Within DFT (PBE), KSbS2 in R-3m is found to have an effective mass of electrons of 0.25 m₀.
HfPtS₄ in P2/m (biaxial ε∥ = -1.5%, (100) plane) was studied in r²SCAN+D3(BJ), where its effective mass of electrons equals 0.43 m₀.
Bi₂O₂Se in I4/mmm was studied in DFT (PBEsol), where its effective mass of electrons equals 0.16 m₀. Experimentally, Bi2O2Se (I4/mmm) has an electron mass of 0.17 m_e (tetragonal anti-ThCr2Si2 type, single crystal, in the basal plane, Shubnikov-de Haas).
Within DFT (PBE), Cd₂SSe in Cm (biaxial ε∥ = -0.5%, (100) plane) is found to have an effective mass of electrons of 0.09 m₀.
Within DFT (PBEsol), Li₂MnCl₄ in Fmmm (biaxially strained by +3% in the (001) plane, cell otherwise fixed) (remark: doubtful) is found to have an effective mass of electrons of 8.62 m₀.
β-Si₃N₄ (biaxial ε∥ = +0.5%, (101̄0) plane) was studied in DFT (PBEsol), where its effective mass of electrons equals 0.50 m₀. Experiment gives Si3N4 (amorphous) an electron mass of 0.5 m_e (film, approximate value).
Within DFT (PBEsol), Sc₃GaN₄ in R3̄m (with the lattice vectors of Sc₃InN₄) is found to have an effective mass of electrons of 0.35 m₀.
Within DFT (PBE), MgCdHg₂Te₄ in Pmm2 ([001] axis strained uniaxially by -1.5%) (remark: doubtful: the gap is so narrow that the bands may be inverted) is found to have an effective mass of electrons of 0.02 m₀.